crystal, space group, case, functional, remark, ionization potential [eV], experiment
hexagonal GaS, P-6m2, "2D sheet, 4 layers", r2SCAN+D3(BJ), -, 5.91, GaS (P63/mmc): ionisation energy 6.5 eV (ultraviolet photoemission in ultrahigh vacuum)
ZrO2, Pca21, "(100) surface, 13.1 Å film", HSE06@PBE, "doubtful: the cells may differ in a second way, such as a distortion that only some of them made, so their differences needn't come from the stated change", 8.48, -
rhombohedral AlBAs2(11-20) surface, R3m, 5.5 Å film, DFT-r2SCAN, -, 4.45, -
trigonal LiGaS2(11-20) surface, P3m1, 15.2 Å film, DFT-PBEsol, -, 5.78, -
GeP, -, 2D sheet, DFT-PBE, -, 5.88, -
monoclinic InGa2Al2As5(010) surface, Cm, 6.2 Å film, DFT-HSE06, -, 5.58, -
trigonal Sc2Ge2S5, P-3m1, "2D sheet, 2 layers", rev-vdW-DF2, -, 6.19, -
6H-PbI2, -, "2D sheet, 2 layers", PBE+D3(BJ), -, 6.26, -
rhombohedral SnBiSbTe4, R3m, "2D sheet, 2 layers", DFT (LDA), doubtful, 4.96, -
monoclinic CdHfO3(001) surface, C2/m, 7.1 Å film, DFT-PBE, -, 6.19, -
Ge2Sb2Te5, Cm, "(010) surface, 6.0 Å film", vdW-DF-cx, -, 4.42, -
trigonal HgZnSSe(11-20) surface, P3m1, 4.0 Å film, RPBE, -, 5.70, -
wurtzite GaAs, P63mc, "(11-20) surface, 6.1 Å film", PBE0@PBE, -, 6.08, GaAs (F-43m): ionisation energy 5.47 eV (vacuum-cleaved surface)
trigonal WSSe, P-3m1, "2D sheet, 2 layers", DFT (LDA), -, 4.74, -
CrBr3, -, 2D sheet, DFT-PBEsol, -, 6.11, -
monoclinic SiS2, P21/c, "2D sheet, 1 layer", HSE06@PBE, -, 7.20, -
orthorhombic ZrSnS4(110) surface, Imma, 10.2 Å film, TPSS, -, 6.19, -
CuPt-ordered InAs0.5Sb0.5(11-20) surface, R3m, 6.7 Å film, DFT-PBE, -, 4.63, -
rhombohedral ordered Ga0.6Al0.4Sb(11-20) surface, R3m, 8.7 Å film, DFT-PBEsol, -, 4.67, -
SiSeS, -, 2D sheet, DFT-PBE, -, 6.20, -
Pb3Cd2Se5, C2/m, "(010) surface, 6.0 Å film", DFT (LDA), -, 4.96, -
trigonal YScO3(11-20) surface, P3m1, 7.1 Å film, DFT-PBEsol, -, 4.56, -
cubic HfOS(001) surface, P213, 5.6 Å film, DFT (LDA), -, 6.06, -
monoclinic ordered WSe0.5Te1.5, C2/m, "2D sheet, 2 layers", HSE06@PBE, -, 4.94, -
zinc-blende AlAs(110) surface, F-43m, 10.1 Å film, DFT-r2SCAN, -, 5.62, AlAs (F-43m): ionisation energy 6 eV
trigonal InAl2P3(11-20) surface, P3m1, 4.0 Å film, HSEsol, -, 6.35, -
trigonal GeC5(11-20) surface, P3m1, 5.5 Å film, rev-vdW-DF2, -, 5.10, -
CdHgSSe, R3m, "(11-20) surface, 4.2 Å film", DFT-HSE06, -, 6.15, -
rhombohedral ordered Sc0.5Al0.5N(11-20) surface, R3m, 9.8 Å film, BLYP, -, 3.97, -
4H-SnS2, -, "2D sheet, 2 layers", PBE0@PBE, -, 7.63, "SnS2 (P-3m1): ionisation energy 6.44 eV (single crystal, 300 K, slight surface contamination, possible band bending, XPS)"
monoclinic ordered SnSe1.25S0.75, Cm, "2D sheet, 2 layers", PBE+D3, doubtful, 6.15, -
Sb2Te3, -, sheet, DFT-r2SCAN, -, 5.18, -